compound; symmetry; case; functional; remark; result; experiment
rutile GeO2; P4_2/mnm; -1% (001) biaxial strain; RPBE; -; calculated direct gap Eg,dir 0.538 eV; unstrained GeO2 (rutile, P42/mnm): band gap = 4.68 eV (10 K, optical absorption)
Fe1 Mn2 Ni3; Pmmm; -; MEAM (force field); -; mean atomic volume 11.6 Å3/atom; -
ordered Ga0.625Al0.375S; P3m1; -; r2SCAN meta-GGA; -; calculated band gap 1.48 eV; -
Cd1 O4 Sn1 Zn1; Pmma; -1.5% uniaxial deformation along [001]; DFT (PBEsol); -; "first-shell Sn bond distance (max.) 2.152 Å; mean transverse strain ε_trans 0.548 %"; -
CeNiAs; P63/mmc; -; DFT (PBEsol); -; ΔHf -1.01 eV/atom; -
Li2CaGeO4; I-42m; -1% biaxial strain in the (001) plane; PW91; -; mean atomic volume 11.2 Å3/atom; unstrained Li2CaGeO4 (I-42m): volume = 10.89 Å³/atom (diffraction)
In4GaNAs4; I4mm; -; SevenNet-l3i5 (machine-learned potential); -; lowest zone-center optical phonon frequency (negative if imaginary) -212.5 cm⁻¹; -
ordered Ta0.5Nb0.5N; Imm2; -; r2SCAN meta-GGA; -; calculated direct gap Eg,dir 0.819 eV; -
palmierite-type Sr3V2O8; -; -; vdW-DF; doubtful; mh* (harmonic average over directions) 2.215 m₀; -
CdI2-type ZrSe2; -; -; GFN1-xTB (tight binding); doubtful: it relaxed to a cell whose proportions differ from the given one's by over 8%; "Voigt–Reuss–Hill shear modulus 15.94 GPa; E_Hill 42.35 GPa; structural energy difference relative to the P21/c form 66.68 meV atom⁻¹; Voigt-Reuss-Hill Poisson ratio ν_VRH 0.328"; -
YGe3; Cmcm; -2% biaxial strain in the (001) plane; r2SCAN meta-GGA; -; mean atomic volume 20.1 Å3/atom; -
ScTeCl; -; sheet, -1% uniaxial strain along a shortest lattice vector; r2SCAN meta-GGA; -; valence band maximum below the vacuum level 7.27 eV; -
F2 Na4 Se2 Sr1; P4/mmm; -; PBE+D4; -; calculated direct gap Eg,dir 1.368 eV; -
LaIr3GeSi; P-6m2; -; PW91; -; calculated band gap 0.00 eV; -
Cu2TlSe2; I4/mmm; on the lattice of Cu2TlTe2; DFT-LDA; -; calculated band gap 0.00 eV; -
Ga1 In3 P2 Sb2; Cmm2; under an applied pressure of 1 GPa; DFT (PBEsol); -; lowest zone-center optical phonon frequency (negative if imaginary) 43.24 cm⁻¹; -
Ti5CoAl10; P4mm; -; r2SCAN meta-GGA; -; mean atomic volume 15.2 Å3/atom; -
Cs2 F6 Fe1 Tl1; Fm-3m; -; DFT-LDA; -; net spin moment 0.50 μ_B/atom; -
La1 Si2 Zn3; P6/mmm; -; PET-MAD-S 1.6 (machine-learned potential); -; mean atomic volume 18.1 Å3/atom; -
Cd1 Hg6 Se3 Te4; R3m; -; DFT (PBEsol); -; ΔHf -0.19 eV/atom; -
Nb1 O8 Ti3; C2/m; +1.2% (100) biaxial strain; PET-MAD-S 1.6 (machine-learned potential); -; mean atomic volume 10.9 Å3/atom; -
SrHgPBr; Pmm2; +1% uniaxial strain along [010]; MACE-MPA-0+D3(BJ) (machine-learned potential); -; "E_strain 0.799 meV atom⁻¹; uniaxial stress (tension positive) 0.828 GPa"; -
As1 B6 N5; R32; -; GFN1-xTB (tight binding); -; mh* (harmonic average over directions) 0.597 m₀; -
Cd2 Hg2 S1 Se1 Te2; Pmm2; -; PET-OMAD-S (machine-learned potential); -; mean atomic volume 30.4 Å3/atom; -